Calculated properties

Cs2BiInI6 (Fm-3m, #225) was studied in PBEsol, harmonic, where its minimum PBEsol ω_opt at Γ (< 0 if imaginary) equals -18 cm^-1, its highest Γ-point phonon frequency without LO-TO splitting (PBEsol) equals 113 cm^-1, its PBEsol-calculated frequency of the lowest-lying cell-doubling phonon (negative for an unstable mode) equals -18 cm^-1, its most negative phonon frequency (PBEsol, 0 if no imaginary modes) equals -18 cm^-1, its ω_max (PBEsol phonons) equals 132 cm^-1 and its PBEsol phonon frequency of the octahedral tilting mode (imaginary shown as negative) equals -18 cm^-1.
Within r²SCAN, TiFeAlC (P4/nmm) is found to have a volume per atom of 11.7 Å³/atom.
Within DD-RSH-CAM, monazite-type calcium sulfate (P21/c, #14) is found to have a theoretical DD-RSH-CAM Eg(min. direct) − Eg(fundamental) of 0.09 eV.
Within r2SCAN+D4, iodine monochloride (P21/c, #14) is found to have a volume per atom of 34.9 Å³/atom. In experiments on it, the volume is 35.72 Å³/atom (diffraction).
Na3Pb4Sn (I4122, #98) (spin polarization neglected) was studied in r²SCAN, where its ρ equals 7.48 g/cm³, its cohesive energy (E_coh) equals 2.39 eV atom⁻¹ and its density of states at the Fermi level equals 0.41 per eV per atom.
Within HSE, Cs2KP (F-43m, #216) is found to have a theoretical Eg^dir of 2.07 eV.
W2OsB (Pnma, #62) was studied in GGA-PBE, where its formation enthalpy equals -0.12 eV atom⁻¹.
Mn10Fe10B19 (P1) was studied in r²SCAN, where its net spin moment equals 1.04 μB/atom.
Within r²SCAN, AgAlSe2 (R-3m) is found to have a formation enthalpy of -0.62 eV atom⁻¹.
PdB2S4 (I4/m, #87) was studied in r2SCAN+rVV10, where its ΔE vs. competing phases equals -4 meV per atom.
Mg3TiH8 (Pm-3m, #221) was studied in r²SCAN, where its net spin moment equals 0.00 μB/atom.
Within HSE, kyawthuite (bismuth antimonate) is found to have a theoretical energy band gap of 4.29 eV.
quadruple perovskite AgCu3V4O12 was studied in r²SCAN, where its maximum on-site magnetic moment equals 0.53 μ_B, its magnetization equals 0.00 T and its magnitude of the spin polarization at the Fermi level equals 100 %.
SrCaMnTiO6 (Pma2, #28) was studied in r2SCAN+U, where its formation enthalpy equals -2.98 eV atom⁻¹.
BeAl2SiP4 (Pc, #7) was studied in r²SCAN, where its volume per atom equals 18.6 Å³/atom.
Cr2Mn2Ge2C (I4/mmm, #139) was studied in the learned potential PET-OMATPES, at its own relaxed structure and not DFT's, where its volume after relaxation with a machine learning potential equals 13.95 Å³/atom, its formation energy from a machine learning potential at its own optimized geometries equals -0.172 eV atom⁻¹ and its machine-learned force field energy above the hull of competing phases at MLFF-optimised geometries equals 38 meV per atom.
LiB3 (R-3m, #166) was studied in r²SCAN, where its formation enthalpy equals -0.23 eV atom⁻¹.
Within r²SCAN, Sc2MgBe (Fm-3m, #225) is found to have a formation enthalpy of 0.06 eV atom⁻¹.
BaMg5As4 (I-4m2, #119) was studied in HSEsol, where its theoretical Eg^dir equals 1.69 eV, its ρ equals 3.80 g/cm³ and its ΔE vs. competing phases equals 52 meV per atom.
Within GGA-PBE, LaMgIrSi2 (P4/nmm, #129) is found to have a ρ of 7.07 g/cm³, a cohesive energy (E_coh) of 5.20 eV atom⁻¹ and a density of states at the Fermi level of 0.22 per eV per atom.
VTc2Ga (Fm-3m) was studied in r²SCAN, where its formation enthalpy equals -0.31 eV atom⁻¹.
CeMnNi4 (F-43m, #216) was studied in r²SCAN, where its formation enthalpy equals -0.31 eV atom⁻¹.
alpha-aluminum arsenate was studied in GGA-PBE, where its volume per atom equals 14.6 Å³/atom. As measured, it has a volume of 13.63 Å³/atom (293 K, diffraction).
Within HSE, boron phosphate (F-43m, #216) is found to have a theoretical energy band gap of 7.74 eV.